Within rev-vdW-DF2, monoclinic PtCrS4 (P2/m, monoclinic) (+0.75% [001] uniaxial strain) is found to have a unit-cell edge length a of 4.991 Å, a b of 3.489 Å, a unit-cell edge length c of 6.038 Å, a D_calc of 5.927 g/cm3, a ⟨d_NN⟩ of 2.372 Å and a min. S–1NN distance of 2.365 Å.

Within SevenNet-0 (machine-learned potential), monoclinic Zn2MgO3 (Cm, monoclinic) is found to have a ΔH_f of -1.86 eV atom⁻¹.

Within DFT (PBEsol), Fe2P-type dipalladium silicide (at 5 gigapascals) is found to have a cell volume per atom of 13.5 Å^3/atom. Experiment gives Pd2Si (P-62m) at ambient pressure a volume of 13.94 Å³/atom (diffraction).

monoclinic Sn4Co3Au (C2/m, monoclinic) was studied in PET-OMat-S (machine-learned potential), where its cell volume per atom equals 18.5 Å^3/atom.

Within DFT (PBEsol), monoclinic Al6C5 (C2/m, monoclinic) is found to have a mean distance d_avg of the 5 nearest atoms from the Al site of 2.109 Å.

Within DFT (PBEsol), calcite-type gallium orthoborate (-1.5% uniaxial deformation along [1-100], cell otherwise fixed) is found to have an energy difference ΔE with respect to the unstrained lattice of 2.953 meV per atom and a uniaxial tensile stress (negative in compression) of -6.665 GPa.

Within hybrid DFT (HSE06), Cs2SnI6 (Fm-3m) is found to have a calculated direct gap E_g,dir of 1.045 eV.

tetragonal ordered SrHf0.5Ti0.5O3 (P4/mmm, tetragonal) (at 8 gigapascals) was studied in DFT (LDA), where its cell volume per atom equals 12.0 Å^3/atom.

Within PET-MAD-S 1.6 (machine-learned potential), AuGaSe2 (P3m1) is found to have a c11 of 29.54 GPa, a c12 of 15.54 GPa, a c13 of -1.83 GPa, a c33 of 66.45 GPa and a c44 of -8.02 GPa.

AlGaN2 (P-6m2) was studied in DFT (r2SCAN), where its calculated direct gap E_g,dir equals 2.222 eV.

Within PBE0, CdInAlO4 (R3m) is found to have a calculated E_g of 3.06 eV.

Pb6S5Se (C2/m) was studied in DFT (PBEsol), where its cell volume per atom equals 26.2 Å^3/atom.

Within PBE+D3(BJ), monoclinic BaSb2 (P2_1/m, monoclinic) is found to have a calculated E_g of 0.00 eV.

tetragonal Na2Mn2AsBi (P4mm, tetragonal) was studied in DFT (PBEsol), where its ΔH_f equals -0.07 eV atom⁻¹.

orthorhombic ordered CsCaCl2.5Br0.5 (Cmmm, orthorhombic) was studied in DFT (PBEsol), where its cell volume per atom equals 31.6 Å^3/atom.

tetragonal ordered Zr0.5Hf0.5O2 (P-4m2, tetragonal) was studied in DFT (PBE), where its cell volume per atom equals 11.4 Å^3/atom.

Within MACE-MPA-0 (machine-learned potential), hexagonal manganese(II) telluride (MnTe) (P6_3/mmc, hexagonal) ((0001)-plane biaxial strain: +2.4%) is found to have a cell volume per atom of 24.3 Å^3/atom. In the lab, unstrained MnTe (Fm-3m) shows a volume of 26.73 Å³/atom (diffraction).

Within MACE-MPA-0 (machine-learned potential), trigonal Cd6S5Se (P-3m1, trigonal) is found to have a c44 of 30.67 GPa, a Poisson's ratio (Hill) of 0.311, an aggregate compressional wave velocity V_P of 4.264 km/s, a polycrystalline transverse sound velocity of 2.234 km/s and an elastic-constant Debye temperature T_D of 268.3 K.

Within WC, orthorhombic GaCuAsCl (I2_12_12_1, orthorhombic) ((100)-plane biaxial strain: -2.4%) is found to have a calculated direct gap E_g,dir of 0.311 eV.

Within DFT (PBEsol), YAlSi2O7 (C2) is found to have a cell volume per atom of 10.9 Å^3/atom.

Within revPBE, rhombohedral ordered InGa0.5Al0.5O3 (R3, rhombohedral) (+1% [0001] uniaxial strain) is found to have a m_e* of 0.24 mₑ.

tetragonal tungsten digermanide (WGe2) (I4/mmm, tetragonal) (keeping the WSi2 lattice) was studied in PET-MAD-S 1.6 (machine-learned potential) (remark: without LO-TO splitting), where its maximum zone-center phonon frequency (no LO-TO splitting) equals 323 1/cm.

Within SevenNet-l3i5 (machine-learned potential), monoclinic Li4GeCO6 (C2, monoclinic) (at 16 gigapascals) is found to have a cell volume per atom of 8.6 Å^3/atom.

Within DFT (PBEsol), nickeline (nickel monoarsenide) (P6_3/mmc, hexagonal) is found to have a cell volume per atom of 14.0 Å^3/atom. In the lab, it shows a volume of 14.07 Å³/atom (diffraction).

monoclinic Ti2YLaO6 (Pm, monoclinic) was studied in DFT (PBE), where its D(E) averaged from about 0.2 eV below to about 0.2 eV above E_F equals 0.264 states/eV per atom, its degree of spin polarisation around E_F equals 97.92 % and its maximum local spin moment equals 0.689 μB.

4H-ZnS (P63mc) (+0.8% biaxial strain in the (0001) plane) was studied in DFT (PBEsol), where its low-frequency dielectric constant equals 9.1. Measurements on unstrained ZnS (phase not stated) find a static permittivity of 8.7.

A sheet of TiSSe (on the lattice of HfSSe) was studied in DFT (PBE) (remark: doubtful), where its ionization potential equals 5.66 eV.

Within optB88-vdW, orthorhombic ZrSi2O6 (C222, orthorhombic) (-1% [100] uniaxial strain) is found to have a calculated E_g of 4.92 eV.

Mn2Ta2O7 (Fd-3m) (spins alternating (001) planes) was studied in PBEsol+U, where its total magnetic moment per atom equals 0.00 μB/atom.

Within PBE+D3(BJ), low cristobalite (silicon dioxide) (remark: doubtful: it includes the strain energy of another functional's geometry) is found to have a ΔH_f of -2.60 eV atom⁻¹. Measurements on SiO2 (P41212) find a formation enthalpy of -907.6 kJ/mol (low-cristobalite, 298 K).

tetragonal ordered Cd0.5Zn0.5O (P-4m2, tetragonal) (-1.5% [100] uniaxial strain) was studied in DFT (PBE), where its calculated E_g equals 0.00 eV.

Within revPBE, HfTaC2 (P4/mmm) is found to have a cell volume per atom of 12.0 Å^3/atom.